- hexagonal boron nitride, -1.5% uniaxial strain along [1-100]: HSE06 calculated energy band gap 5.5 eV; vs lab value: unstrained BN (hexagonal, P63/mmc): band gap 6.4 eV (approximate)
- CsIO3 (R3m): r2SCAN (remark: doubtful: two programs disagree under PBEsol) calculated energy band gap 3.5 eV; vs lab value: band gap 4.2 eV (powder)
- TlTaF6 (R-3m): HSE06 calculated energy band gap 6.9 eV
- ScAsS2 (P1, no. 1): r2SCANh calculated energy band gap 2.0 eV
- B7NAs6 (I-4m2, no. 119): GW (G0W0@r2SCAN) calculated energy band gap 1.0 eV
- Fe4CoNiB4 (C2/m, no. 12): HSE06 calculated energy band gap 0.0 eV
- InAl2P2As (P3m1, no. 156): r2SCAN calculated energy band gap 1.7 eV
- beryllium bromide (Ibam, no. 72): LDA calculated energy band gap 4.9 eV
- K2CdSiSe4 (I-42m, no. 121), on the lattice of Ag2CdSiSe4: HSEsol calculated energy band gap 2.2 eV
- Ru5Ga (Cmmm, no. 65), on the lattice of Fe5Ga: HSE06 calculated energy band gap 0.0 eV
- La2NiZnB (P4/mmm): r2SCAN calculated energy band gap 0.0 eV
- WMo3N4 (Cmm2, no. 35): HSE12+SOC calculated energy band gap 0.0 eV
- MgZnSi2Sb3P (P1, no. 1), -0.8% uniaxial strain along [001]: revTPSS calculated energy band gap 0.7 eV
- AlScN2 (C2/m, no. 12), -3% biaxial strain in the (100) plane: RS-DDH calculated energy band gap 1.6 eV
- magnesium metagermanate (P2_1/m, no. 11): DD-RSH-CAM calculated energy band gap 7.6 eV; vs lab value: MgGeO3 (Pbca): optical gap 5.68 eV (polycrystal, 295 K, diffuse reflectance)
- cobalt distannide (Fm-3m, no. 225), +0.5% biaxial strain in the (001) plane: r2SCAN calculated energy band gap 0.0 eV
- Ga2Sb2Te5Se (Cm, no. 8), on the lattice of Ga2Al2Te5Se: rVV10 calculated energy band gap 0.4 eV
- ScInSSe (R3m, no. 160): HSE06 calculated energy band gap 0.5 eV
- Y2Mn2IrRuGe4 (C222): HSE12 calculated energy band gap 0.0 eV
- WVN (P2/m, no. 10): HISS calculated energy band gap 0.0 eV
- In2Al3As5 (I-4m2, no. 119), at 3 GPa: r2SCANh calculated energy band gap 2.1 eV
- CdZn5STe3Se2 (Cm, no. 8): r2SCAN calculated energy band gap 1.2 eV
- Cu2Au2SnPbO4 (C2, no. 5): r2SCAN calculated energy band gap 0.8 eV
- ScCu2GaO4 (P-3m1), at 12 GPa: DD-RSH-CAM calculated energy band gap 3.5 eV